DFT results

formula & space group & functional & remark & volume [Å³ per atom] & experiment \\
\hline
rhombohedral F6 Mn1 Pt1 & R$\bar{3}$, no. 148 & hybrid DFT (HSE06) & - & 14 & volume 13.30 Å³/atom (diffraction) \\
orthorhombic Ag1 Ru3 Si4 Yb2 & C222, no. 21 & DFT (PBEsol) & - & 17 & - \\
cubic Br6 Cs2 In1 Na1 & Fm$\bar{3}$m, no. 225 & r²SCAN+D3(BJ) & - & 34 & - \\
triclinic Ba2 La1 O6 Ru1 & P$\bar{1}$, no. 2 & DFT (PBEsol) & not the ground state & 15 & volume 15.59 Å³/atom (diffraction) \\